PBEsol gives BaSi [Cmcm] a density of 4.514 g/cm³, a mean distance to the nearest neighbour of 2.919 Å, a lattice constant a of 4.965 Å, a lattice constant b of 11.98 Å, a lattice constant c of 4.091 Å and a mean distance from the Si site to its 2 nearest neighbours of 2.468 Å. Experiment gives BaSi (Cmcm) a density of 4.433 g/cm³ (X-ray) and a = 5.028, b = 11.929, c = 4.131 Å (diffraction, on the paper's own axes).
PBE gives WMoNi3Al7 [P312] a density of 6.325 g/cm³, a mean distance to the nearest neighbour of 2.640 Å, a lattice constant a of 4.789 Å, a lattice constant c of 8.524 Å and a mean distance from the Ni site to its 12 nearest neighbours of 2.708 Å.
PBE predicts that In4AsP3 [Cm] (Cm order with 46% unlike pairs) has a density of 4.796 g/cm³, a mean distance to the nearest neighbour of 2.589 Å, a lattice constant a of 13.93 Å, a lattice constant b of 8.485 Å, a lattice constant c of 10.12 Å and a β of the conventional cell of 133.4 °.
PBEsol gives Li₃As [P6₃/mmc] a density of 2.533 g/cm³, a mean distance to the nearest neighbour of 2.527 Å, a lattice constant a of 4.330 Å, a lattice constant c of 7.731 Å and a mean distance from the As site to its 11 nearest neighbours of 2.684 Å. Experimentally, it has a density of 2.42 g/cm³ (hexagonal, calculated from crystal structure) and a = 4.39, c = 7.81 Å (Na3As type).
rVV10 gives HgPbSe₂ [P3m1] a density of 6.651 g/cm³, a mean distance to the nearest neighbour of 2.781 Å, a lattice constant a of 4.438 Å, a lattice constant c of 8.281 Å and a mean distance from the Hg site to its 4 nearest neighbours of 2.726 Å.
PBEsol gives Bi₄CuAu₃ [P2/m] a density of 12.84 g/cm³, a mean distance to the nearest neighbour of 2.797 Å, a lattice constant a of 5.454 Å, a lattice constant b of 4.496 Å, a lattice constant c of 7.863 Å and a β of the conventional cell of 90.61 °.
r2SCAN gives HfFe₂PbO₆ [R32] a density of 8.448 g/cm³, a mean distance to the nearest neighbour of 2.016 Å, a lattice constant a of 5.511 Å, a lattice constant c of 13.30 Å and a mean distance from the Pb site to its 3 nearest neighbours of 2.383 Å.
rev-vdW-DF2 predicts that MoSnTe4 [P-6m2] has a density of 7.168 g/cm³, a mean distance to the nearest neighbour of 2.918 Å, a lattice constant a of 3.610 Å, a lattice constant c of 14.88 Å and a mean distance from the Sn site to its 6 nearest neighbours of 3.090 Å.
PBE gives TiGeO4 [F-43m] a density of 2.182 g/cm³, a mean distance to the nearest neighbour of 1.772 Å, a lattice constant a of 8.251 Å and a mean distance from the Ti site to its 4 nearest neighbours of 1.809 Å.
rev-vdW-DF2 predicts that SnMoSTe3 [P3m1] has a density of 6.636 g/cm³, a mean distance to the nearest neighbour of 2.795 Å, a lattice constant a of 3.561 Å, a lattice constant c of 14.35 Å and a mean distance from the Sn site to its 3 nearest neighbours of 2.588 Å.
PBE predicts that CuAu-type GaInAs₂ has a density of 5.214 g/cm³, a mean distance to the nearest neighbour of 2.554 Å, a lattice constant a of 4.214 Å, a lattice constant c of 5.996 Å and a mean distance from the As site to its 4 nearest neighbours of 2.588 Å.
PBE predicts that Ni₃Pt [P2/m] has a density of 12.37 g/cm³, a mean distance to the nearest neighbour of 2.499 Å, a lattice constant a of 2.591 Å, a lattice constant b of 4.328 Å, a lattice constant c of 4.445 Å and a β of the conventional cell of 91.93 °.
PBE predicts that hexagonal DyH₃O₃ [P6₃/m] has a density of 5.650 g/cm³, a mean distance to the nearest neighbour of 1.182 Å, a lattice constant a of 6.385 Å, a lattice constant c of 3.555 Å and a mean distance from the Dy site to its 15 nearest neighbours of 2.583 Å. In the lab, it shows a density of 5.86 g/cm³ and a = 6.28, c = 3.57 Å.
PBEsol predicts that Rh has a density of 12.65 g/cm³, a mean distance to the nearest neighbour of 2.673 Å, a lattice constant a of 3.780 Å and a mean distance from the Rh site to its 12 nearest neighbours of 2.673 Å. In experiments on it, the density is 12.4 g/cm³ (fcc, 298 K) and a = 3.8 Å (cubic close packed, electrolytically deposited).
PBEsol predicts that ZrHf₂GeO₈ [R3m] has a density of 8.735 g/cm³, a mean distance to the nearest neighbour of 2.117 Å, a lattice constant a of 3.526 Å, a lattice constant c of 34.37 Å and a mean distance from the Ge site to its 8 nearest neighbours of 2.094 Å.
r2SCAN gives La2Ag17 [R-3m] a density of 9.316 g/cm³, a mean distance to the nearest neighbour of 2.845 Å, a lattice constant a of 9.591 Å, a lattice constant c of 14.17 Å and a mean distance from the Ag site to its first shell of neighbours of 2.952 Å.
PBEsol predicts that NbBiPb₂O₆ [Pmm2] has a density of 8.070 g/cm³, a mean distance to the nearest neighbour of 2.078 Å, a lattice constant a of 3.904 Å, a lattice constant b of 7.922 Å, a lattice constant c of 5.405 Å and a mean distance from the Pb site to its 8 nearest neighbours of 2.755 Å.
PBEsol gives AuK₂Cl₃ [P-3m1] a density of 4.046 g/cm³, a mean distance to the nearest neighbour of 2.924 Å, a lattice constant a of 4.285 Å, a lattice constant c of 9.848 Å and a mean distance from the K site to its 6 nearest neighbours of 3.083 Å.
PBEsol gives PbGe [P6₃mc] a density of 7.376 g/cm³, a mean distance to the nearest neighbour of 2.731 Å, a lattice constant a of 4.453 Å, a lattice constant c of 7.338 Å and a mean distance from the Pb site to its 4 nearest neighbours of 2.735 Å.
r2SCAN gives Zr₄GeAs₇ [Pm] a density of 6.960 g/cm³, a mean distance to the nearest neighbour of 2.729 Å, a lattice constant a of 6.776 Å, a lattice constant b of 3.702 Å, a lattice constant c of 9.148 Å and a β of the conventional cell of 90.03 °.
LDA predicts that Pb₄Fe₃Ru [R3] has a density of 12.88 g/cm³, a mean distance to the nearest neighbour of 2.604 Å, a lattice constant a of 7.649 Å, a lattice constant c of 8.375 Å and a mean distance from the Pb site to its 13 nearest neighbours of 3.023 Å.
r2SCAN gives Mn3PtC [P-4m2] a density of 9.845 g/cm³, a mean distance to the nearest neighbour of 2.138 Å, a lattice constant a of 3.991 Å, a lattice constant c of 3.938 Å and a mean distance from the C site to its 6 nearest neighbours of 1.987 Å.
PBE gives Ni₁₀ZrBa [P6/mmm] a density of 8.060 g/cm³, a mean distance to the nearest neighbour of 2.492 Å, a lattice constant a of 4.918 Å, a lattice constant c of 8.021 Å and a mean distance from the Ba site to its 18 nearest neighbours of 3.091 Å.
PBEsol predicts that GaSr₂SbO₆ [P4/mbm] has a density of 6.257 g/cm³, a mean distance to the nearest neighbour of 2.090 Å, a lattice constant a of 5.493 Å and a lattice constant c of 8.140 Å. In experiments on GaSr2SbO6 (tetragonal, I4/m), the density is 6.22 g/cm³.